Calculated properties

Task: estimate the PBE+D3 result for ordered Si1.5Ge0.5As2O (space group No. 1).
Answer: mean electron mass 0.32 electron masses

Measurements on ZnTe (P63mc) find an optical gap of 3.13 eV (nanostructure, 1.5 nm, (11-20) face, UV-Vis absorption).
Q: What does PBE+D3(BJ) give for the (11-20) surface of wurtzite ZnTe (space group P63mc) (8.5 Å film)?
A: The calculated smallest direct gap is 2.293 eV.